Within r²SCAN, N2NaV (space group Pna2_1, #33) is found to have a cell volume per atom of 13.5 Å³/atom.

BiTl (space group Pm-3m, #221) was studied in HSE06, where its cell volume per atom equals 30.2 Å³/atom.

BaCdOSe (space group P6_3mc, #186) was studied in r²SCAN, where its calculated density equals 5.62 g/cm³, its energy relative to competing phases equals -56 meV/atom and its cohesive energy equals 4.00 eV per atom.

tetragonal Rb2TeBr6 (space group I4/m) was studied in r²SCAN+rVV10, where its net magnetization equals 0.00 μ_B/atom.

βII-Li2O4SiZn was studied in r²SCAN, where its electronic dielectric permittivity ε_el (r2SCAN meta-GGA) equals 2.86.

Within PET-MAD corrected by r²SCAN, by classical dynamics, Bi2MgZrO6 (space group R3) (element: O, temperature: 1200, vacancies: 2) is found to have an activation energy of oxygen self-diffusion with 2% vacancies on the oxygen sublattice from molecular dynamics with a DFT-corrected interatomic potential of 0.58 eV.

Al-doped Ge (10^20 cm⁻³) grown at 850 °C was studied in VASP (PBEsol) (remark: an upper limit), where its log10 of the compensating charge density in e/cm³ equals 12.

Cl3InMg (space group R-3, #148) was studied in G0W0 from r²SCAN, where its bandgap calculated with G0W0 equals 4.85 eV.

Within r²SCAN, Nd2O2Te (space group I4/mmm, #139) is found to have a cell volume per atom of 21.4 Å³/atom. As measured, it has a volume of 20.75 Å³/atom (diffraction).

Within r²SCAN, a (10-1) slab of AlAuBa2 (space group P2_1/m, #11) is found to have a work function of 2.58 eV.

Within r²SCAN+rVV10, F4ORb2Sn (space group P4/mmm, #123) is found to have a net magnetization of 0.00 μ_B/atom.

SnO grown at 300 °C (anion share 1) with K at a doping level of 10^18.75 cm⁻³ was studied in VASP (PBEsol) (remark: in holes, at the solubility limit), where its log10 of the doping limit in cm⁻³ equals 19.35.